DFT results

When Pd₆Si₂Ge in P6̄, no. 174 is calculated with DFT (PBEsol), the E_form is -0.72 eV/atom.
We ran PW91 on Pt₄Al₂P₃I₃ in P3m1, no. 156 (remark: doubtful: it includes the strain energy of another functional's geometry) and found that its E_form is -0.31 eV/atom.
As measured, PdHg (P4/mmm) has a formation enthalpy of -11.3 kcal/mol. We ran DFT (PBE) on potarite (PdHg) and found that its E_form is -0.17 eV/atom.
We ran SCAN on Rh₂CdPb₂Ge in Fmm2, no. 42 (remark: doubtful: it includes the strain energy of another functional's geometry) and found that its E_form is -0.08 eV/atom.
When In₄Ga₂AsP₅ in Cm, no. 8 is calculated with rSCAN (remark: doubtful: it includes the strain energy of another functional's geometry), the E_form is -0.41 eV/atom.
When Pb₃SnO₄ in Pm, no. 6 is calculated with SevenNet-l3i5+D3(BJ) (machine-learned potential), the E_form is -1.21 eV/atom.
When ordered Sc₀.₆In₀.₄N in I4/mmm, no. 139 is calculated with PET-MAD-S 1.6 (machine-learned potential), the E_form is -1.29 eV/atom.
When ordered PbSnS₁.₅Se₁.₅ in C2/m, no. 12 is calculated with PBE+D3(BJ), the E_form is -0.39 eV/atom.
We ran DFT (PBE) on dihafnium sulfide in P6₃/mmc, no. 194 (remark: doubtful: it includes the strain energy of another functional's geometry) and found that its E_form is -1.07 eV/atom.
We ran PET-OMat-S (machine-learned potential) on TiSnP2N6 in Imm2 and found that its E_form is -0.44 eV/atom.
When HfTiGe2 in Amm2 is calculated with DFT (PBE), the E_form is -0.45 eV/atom.
Experiment gives GeO2 (P42/mnm) a formation enthalpy of -580.1 kJ/mol (298.15 K). When rutile germanium dioxide is calculated with DFT-LDA (remark: doubtful: it includes the strain energy of another functional's geometry), the E_form is -2.04 eV/atom.
We ran WC on ordered Mg₂Si₀.₇₅Ge₀.₂₅ in Pm3̄m, no. 221 and found that its E_form is -0.20 eV/atom.
When Mn₄Co₂CuAuAl₈ in Fmmm, no. 69 is calculated with PET-OMat-S (machine-learned potential), the E_form is -0.35 eV/atom.
We ran SevenNet-l3i5+D3(BJ) (machine-learned potential) on BaGa4Se7 in Pc and found that its E_form is -0.88 eV/atom.
When xenotime yttrium phosphate is calculated with DFT-LDA (remark: doubtful: it includes the strain energy of another functional's geometry), the E_form is -3.38 eV/atom.
When BaMoAsPO8 in Cm is calculated with PW91, the E_form is -2.00 eV/atom.
When Ag0.5Au0.5 (alloy, Fm-3m) is measured, the formation enthalpy is -0.95 kcal/mol (solid solution). When AuAg in R3̄m, no. 166 is calculated with SevenNet-0 (machine-learned potential), the E_form is -0.04 eV/atom.
We ran MACE-MPA-0 (machine-learned potential) on ordered LaCI₀.₅Br₀.₅ in Cm, no. 8 (remark: doubtful: it includes the strain energy of another functional's geometry) and found that its E_form is -1.14 eV/atom.
We ran LAK on ZrSn₃S₈ in R3̄m, no. 166 (remark: doubtful: it includes the strain energy of another functional's geometry) and found that its E_form is -0.78 eV/atom.
We ran MACE-MPA-0 (machine-learned potential) on Ag6AsPS8 in Pm and found that its E_form is -0.14 eV/atom.
When InAsS₄ in P2/m, no. 10 is calculated with PBE+D3(BJ), the E_form is -0.20 eV/atom.
When NaBaP in P6̄2m, no. 189 is calculated with DFT-LDA, the E_form is -0.91 eV/atom.
We ran DFT (PBEsol) on PbSi2Ge2C5 in R3m and found that its E_form is 0.48 eV/atom.